Computed values

AlSiS (R-3m, No. 166) by PET-OMAD-S+D3(BJ) (machine-learned potential) -> atomic volume 20.3 A^3/atom
B2NP (R3m), +1.5% biaxial strain in the (0001) plane by r2SCAN -> atomic volume 9.0 A^3/atom
Al2BAs3 (P3m1), at 4.5 GPa by WC -> atomic volume 18.9 A^3/atom
BaCu2P2 (I4/mmm, No. 139) by r2SCAN -> atomic volume 19.2 A^3/atom
SrIn2PbCl6 (R3, No. 146) by PET-MAD-S 1.6 (machine-learned potential) -> atomic volume 33.7 A^3/atom
Zr2Br5Cl (Amm2) by r²SCAN+D3(BJ) -> atomic volume 30.5 A^3/atom
Ca6Mg2N (Fm-3m, No. 225) by r2SCAN -> atomic volume 30.7 A^3/atom
PdNiGe (P4/nmm), +1% uniaxial strain along [110] by r²SCAN+rVV10 -> atomic volume 13.4 A^3/atom
Rb2BiSbO4 (C2, No. 5), -3% uniaxial strain along [100] by r²SCAN+SOC -> atomic volume 21.1 A^3/atom
Cs3Ag2Br (P4/mmm, No. 123) by LDA -> atomic volume 36.4 A^3/atom
NbNi2 (Cmcm, No. 63), +0.8% biaxial strain in the (001) plane by PBEsol -> atomic volume 12.9 A^3/atom
InGaY4N6 (Cm, No. 8) by r2SCAN -> atomic volume 15.9 A^3/atom
SrFeRhP2 (I-4m2, No. 119) by vdW-DF3-opt2 -> atomic volume 17.3 A^3/atom
CaPdCu2 (R3m, No. 160) by r2SCAN -> atomic volume 18.7 A^3/atom
RbNaBe2P2 (P4mm, No. 99) by PET-MAD-S 1.6 (machine-learned potential) -> atomic volume 20.4 A^3/atom
ZnCd4S2Se3 (R3m, No. 160), +1% biaxial strain in the (0001) plane by r2SCAN -> atomic volume 26.5 A^3/atom
CrNiSe2 (P-31m) by PBEsol (remark: not the ground state) -> atomic volume 15.8 A^3/atom
Ag2HgSnSe4 (I-42m, No. 121) by BEEF-vdW -> atomic volume 30.2 A^3/atom; vs measured: Ag2HgSnSe4 (Pmn21): volume 27.13 Å³/atom (diffraction)
MgPb2SnSe3S (Pm, No. 6) by r2SCAN -> atomic volume 26.4 A^3/atom
K2CuI (Cmcm) by PBEsol -> atomic volume 38.2 A^3/atom
SnGe2STe2 (P3m1, No. 156), at 4 GPa by r2SCAN -> atomic volume 24.7 A^3/atom
MgHg2Zn2S5 (Imm2, No. 44) by PBEsol -> atomic volume 22.2 A^3/atom
HfSnSe2Te2 (C2/m, No. 12) by r²SCAN+D3(BJ) -> atomic volume 28.4 A^3/atom
Nb3Mo2WB6 (C2, No. 5) by PBEsol -> atomic volume 10.7 A^3/atom
La5In (P4/mmm, No. 123) by HISS -> atomic volume 37.3 A^3/atom
HfZrTaCu (I4/mmm, No. 139) by BEEF-vdW -> atomic volume 19.1 A^3/atom
Ca2Pd3Ga (R-3m, No. 166) by SCAN+rVV10 -> atomic volume 18.3 A^3/atom
Al4Si4Te3S (Pm, No. 6) by rVV10 -> atomic volume 26.5 A^3/atom
Os2N (P63/mmc, No. 194) by TM -> atomic volume 11.3 A^3/atom
Ba2Nb2O7 (C2/m, No. 12), +1.5% uniaxial strain along [010] by MACE-MPA-0 (machine-learned potential) -> atomic volume 21.3 A^3/atom
Sr3SSe2 (Immm) by TM -> atomic volume 29.3 A^3/atom
Mg2LaTaSe6 (R-3, No. 148) by GAM -> atomic volume 27.2 A^3/atom